A nanosheet of ordered W0.5Mo0.5S2 (lattice parameters set to WMoSe4 values) was studied in Stillinger-Weber (force field) (remark: without LO-TO splitting), where its highest-frequency Γ mode without LO–TO splitting equals 494 cm^-1.
Within GGA-PBEsol, cubic CsPbI3 (P = 2 GPa) (remark: without LO-TO splitting) is found to have a highest-frequency Γ mode without LO–TO splitting of 113 cm^-1.
alpha-CsReO4 was studied in GGA-PBEsol (remark: without LO-TO splitting), where its highest-frequency Γ mode without LO–TO splitting equals 977 cm^-1.
Within SevenNet-0 (machine-learned potential), tetragonal K2SbNbO6 (P4/mmm) (remark: without LO-TO splitting) is found to have a highest-frequency Γ mode without LO–TO splitting of 759 cm^-1.
orthorhombic PbCl2 (uniaxial strain ε = -0.8% along [100]) was studied in GGA-PBEsol (remark: without LO-TO splitting), where its highest-frequency Γ mode without LO–TO splitting equals 219 cm^-1.
rhombohedral CdSnO3 (R32) was studied in SevenNet-l3i5+D3(BJ) (machine-learned potential) (remark: without LO-TO splitting), where its highest-frequency Γ mode without LO–TO splitting equals 611 cm^-1.
Within GGA-PBEsol, orthorhombic ZrO2 (Pca21) (+1% biaxial strain parallel to (100)) (remark: without LO-TO splitting) is found to have a highest-frequency Γ mode without LO–TO splitting of 699 cm^-1. Experimentally, unstrained ZrO2 (monoclinic, P21/c) has a highest zone-centre phonon of 757 cm⁻¹ (highest Raman-active mode, Raman spectroscopy).
orthorhombic Ta2Nb2WC5 (Imm2) was studied in PET-OMat-S (machine-learned potential) (remark: without LO-TO splitting), where its highest-frequency Γ mode without LO–TO splitting equals 631 cm^-1.
Within r²SCAN+D3(BJ), 2H-CuInO2 (P63/mmc) (remark: without LO-TO splitting) is found to have a highest-frequency Γ mode without LO–TO splitting of 733 cm^-1. Measurements on CuInO2 (3-layer polytype, R-3m) find a highest zone-centre phonon of 678 cm⁻¹ (powder, Raman).
ε-TiH2 (I4/mmm) (-1% biaxial strain parallel to (110)) was studied in GGA-PBEsol (remark: without LO-TO splitting), where its highest-frequency Γ mode without LO–TO splitting equals 1386 cm^-1.
monoclinic Sc3YIn2N6 (C2/m) was studied in PET-OMAD-S (machine-learned potential) (remark: without LO-TO splitting), where its highest-frequency Γ mode without LO–TO splitting equals 604 cm^-1.
Within revPBE, NaCl (uniaxial strain ∥ [001]: +2%, transverse dimensions constant) (remark: without LO-TO splitting) is found to have a highest-frequency Γ mode without LO–TO splitting of 132 cm^-1. In experiments on NaCl (Fm-3m), the highest zone-centre phonon is 164 cm⁻¹ (film, far-infrared transmission).
Within GGA-PBEsol, cubic diamond (C) (remark: without LO-TO splitting) is found to have a highest-frequency Γ mode without LO–TO splitting of 1304 cm^-1. Experiment gives it a highest zone-centre phonon of 1331 cm⁻¹ (diamond, Raman).
monoclinic Fe2Co3Ni (Cm) was studied in EAM (force field) (remark: without LO-TO splitting), where its highest-frequency Γ mode without LO–TO splitting equals 320 cm^-1.
tetragonal BaPbTi2O6 (I4mm) (+2% biaxial strain parallel to (110)) was studied in GGA-PBE (remark: without LO-TO splitting), where its highest-frequency Γ mode without LO–TO splitting equals 787 cm^-1.
Gd3CeO4 (Amm2) was studied in SevenNet-0 (machine-learned potential) (remark: without LO-TO splitting), where its highest-frequency Γ mode without LO–TO splitting equals 327 cm^-1.
hexagonal NaMgP (P63mc) was studied in LDA (remark: without LO-TO splitting), where its highest-frequency Γ mode without LO–TO splitting equals 374 cm^-1.
Within PET-OMAD-S (machine-learned potential), cubic IrSi2 (Fm-3m) (uniaxial strain ε = -1.2% along [001]) (remark: without LO-TO splitting) is found to have a highest-frequency Γ mode without LO–TO splitting of 314 cm^-1.
Within PET-OMat-S+D3(BJ) (machine-learned potential), monoclinic Y2AlVO7 (Cm) (remark: without LO-TO splitting) is found to have a highest-frequency Γ mode without LO–TO splitting of 936 cm^-1.
WRhCo2 (P4/mmm) was studied in GGA-PBE (remark: without LO-TO splitting), where its highest-frequency Γ mode without LO–TO splitting equals 241 cm^-1.
Within PET-OMat-S (machine-learned potential), trigonal AgCuCl2 (P3m1) (+2.4% biaxial strain parallel to (0001)) (remark: without LO-TO splitting) is found to have a highest-frequency Γ mode without LO–TO splitting of 234 cm^-1.
Within rigid-ion Morse (force field), rhombohedral Mg4MnO5 (R-3m) (remark: without LO-TO splitting) is found to have a highest-frequency Γ mode without LO–TO splitting of 701 cm^-1.
tetragonal ordered SnS0.5Te0.5 (P4/mmm) (P = 0.5 GPa) was studied in MACE-MPA-0 (machine-learned potential) (remark: without LO-TO splitting), where its highest-frequency Γ mode without LO–TO splitting equals 114 cm^-1.
rhombohedral Hf2ZrS6 (R-3) (+2% biaxial strain parallel to (0001)) was studied in PBE+D3(BJ) (remark: without LO-TO splitting), where its highest-frequency Γ mode without LO–TO splitting equals 319 cm^-1.
Within SevenNet-l3i5 (machine-learned potential), rhombohedral TiSn3S8 (R-3m) (remark: without LO-TO splitting) is found to have a highest-frequency Γ mode without LO–TO splitting of 299 cm^-1.
Within SevenNet-l3i5 (machine-learned potential), hexagonal Ge6SiO8 (P63mc) (remark: without LO-TO splitting) is found to have a highest-frequency Γ mode without LO–TO splitting of 811 cm^-1.
chalcopyrite CdSnP2 was studied in MACE-MPA-0 (machine-learned potential) (remark: without LO-TO splitting), where its highest-frequency Γ mode without LO–TO splitting equals 314 cm^-1.
hexagonal ordered W0.5Mo0.5N (P63/mmc) (+0.75% biaxial strain parallel to (0001)) was studied in PET-OMat-S (machine-learned potential) (remark: without LO-TO splitting), where its highest-frequency Γ mode without LO–TO splitting equals 575 cm^-1.
Within LDA, B19 TiPd (uniaxial strain ε = +4.5% along [010]) (remark: without LO-TO splitting) is found to have a highest-frequency Γ mode without LO–TO splitting of 251 cm^-1.
cubic ordered InP0.25As0.75 (P-43m) was studied in LDA (remark: without LO-TO splitting), where its highest-frequency Γ mode without LO–TO splitting equals 304 cm^-1.
Al3Sn (I4/mmm) was studied in PET-OMat-S (machine-learned potential) (remark: without LO-TO splitting), where its highest-frequency Γ mode without LO–TO splitting equals 222 cm^-1.
Li2F (P-3m1) was studied in GGA-PBE (remark: without LO-TO splitting), where its highest-frequency Γ mode without LO–TO splitting equals 515 cm^-1.